CoFePt2 (space group P4/mmm)
functional: r2SCAN
remark: doubtful: it includes the strain energy of another functional's geometry
enthalpy of formation: -0.2 eV/atom

C2TiW (space group R-3m), keeping the ZrWC2 lattice
functional: LDA (VWN)
theoretical bandgap energy: 0.0 eV

BN (space group P63/mmc), optimized from the NiAs prototype
functional: r2SCAN
theoretical bandgap energy: 1.7 eV
measured: BN (hexagonal, P63/mmc): band gap = 5.8 eV (direct)

MoReS2Se2 (space group P3m1)
functional: LDA
DOS within ~0.2 eV of E_F: 0.497 states/eV per atom

Ag3In3SbSn (space group Pmm2), -1.2% axial strain in the [010] direction
functional: MACE-MPA-0 (machine-learned potential)
strain energy: 0.236 meV/atom
uniaxial stress (+ tensile, − compressive): -0.269 GPa

Bi2Cl2SbTa (space group P-6m2)
functional: SevenNet-l3i5 (machine-learned potential)
remark: doubtful: it includes the strain energy of another functional's geometry
enthalpy of formation: 0.0 eV/atom

Ge2S5SbSc, 2D sheet
functional: HSE06
theoretical bandgap energy: 1.2 eV

tetragonal Ru2Si3 (space group P-4c2), +1.5% biaxial strain in the (001) plane
functional: PBEsol
V/N: 14 Å³ per atom
measured: unstrained Ru2Si3 (P-4c2): volume = 13.47 Å³/atom (diffraction)

Cl3Cu2 (space group R-3c)
functional: MACE-MPA-0 (machine-learned potential)
enthalpy of formation: -0.6 eV/atom

B32 AlLi, +2% axial strain in the [001] direction
functional: PBE
lowest optical-branch frequency at the BZ center (negative for an imaginary mode): 256.3 cm⁻¹

Au2InYb (space group Fm-3m), +1.5% (111) biaxial strain, out-of-plane dimension fixed
functional: PBEsol
mean nearest-neighbour (NN) spacing: 2.950 Å
shortest Au nearest-neighbour distance: 2.943 Å
d_max from Au to its first coordination shell: 3.000 Å

ordered SnSe0.5Te0.5, 2D sheet, biaxial strain ε_∥ = +1%
functional: GLLB-SC
remark: doubtful: the k-points may have missed a band edge, or a crossing of bands
theoretical bandgap energy: 1.6 eV

Ga2PN (space group P-4m2)
functional: MACE-MPA-0 (machine-learned potential)
bulk modulus B: 80 GPa

ordered Cd0.5Hg0.5Se (space group P3m1), -0.75% axial strain in the [1-100] direction
functional: RPBE
theoretical bandgap energy: 0.0 eV

rutile-type H2Mg
functional: LDA
mean high-frequency relative permittivity: 4.209
directionally averaged long-wavelength refractive index: 2.052
extraordinary minus ordinary refractive index: 0.009
measured: refractive index = 1.96 (at 589 nm, greatest principal value)

InP3 (space group R-3m)
functional: PET-OMat-S (machine-learned potential)
V/N: 21 Å³ per atom
measured: volume = 19.79 Å³/atom (diffraction)

ReS4W (space group P-6m2), pressurized to 6 GPa
functional: r²SCAN+rVV10
theoretical bandgap energy: 0.0 eV

Ni2ScSi2 (space group I4/mmm)
functional: PBE
ρλ along the c-axis: 6.481 10⁻¹⁶ Ω m²

Ge3Si2Sn (space group C222)
functional: revPBE
remark: doubtful: the gap is so narrow that the bands may be crossed or inverted
theoretical bandgap energy: 0.1 eV

AlAs2Bi2Ga3 (space group Pm), biaxial ε_∥ = +1%, (001) plane
functional: PBE
theoretical bandgap energy: 0.0 eV

ordered Cd0.8Hg0.2Te (space group Cm)
functional: LDA
remark: doubtful: it includes the strain energy of another functional's geometry
enthalpy of formation: -0.3 eV/atom

BrIn2P, 2D sheet, biaxial strain ε_∥ = +1.2%
functional: HSE06@PBE
theoretical smallest direct gap: 1.362 eV

MoN (space group P63/mmc), -1.5% axial strain in the [0001] direction
functional: PBE
theoretical bandgap energy: 0.0 eV
measured: unstrained MoN (phase not stated): band gap = 0 eV (a metal, no gap)

ordered Zr0.5Ti0.5C (space group P4/mmm)
functional: PBEsol
enthalpy of formation: -0.8 eV/atom

AuCuSn2 (space group Pnnm)
functional: PBE
V/N: 22 Å³ per atom

AlN5Sc2Y2 (space group C2/m)
functional: r2SCAN
V/N: 12 Å³ per atom

Ba2O6SnZr (space group P4/mmm), -1% axial strain in the [001] direction
functional: HSE06@PBE
theoretical bandgap energy: 4.1 eV
measured: unstrained BaZr0.5Sn0.5O3 (alloy, Pm-3m): band gap = 4.2 eV (UV-vis diffuse reflectance at room temperature)

Ni3Pd2 (space group R-3m)
functional: SCAN
theoretical bandgap energy: 0.0 eV

TiW4 (space group C2/m)
functional: PET-OMat-S (machine-learned potential)
lowest optical-branch frequency at the BZ center (negative for an imaginary mode): 122.8 cm⁻¹

BaSe3V (space group P63/mmc), ferromagnetic
functional: r2SCAN
remark: doubtful: it includes the strain energy of another functional's geometry
enthalpy of formation: -1.4 eV/atom

Cl4Zr (space group P2/c)
functional: PBE+D3(BJ)
remark: doubtful
V/N: 28 Å³ per atom
measured: volume = 27.82 Å³/atom (diffraction)

ordered BaS0.5Te0.5 (space group R-3m), biaxial ε_∥ = +0.75%, (0001) plane
functional: PBEsol
strain energy: 0.655 meV/atom
mean in-plane stress (negative in compression): 0.420 GPa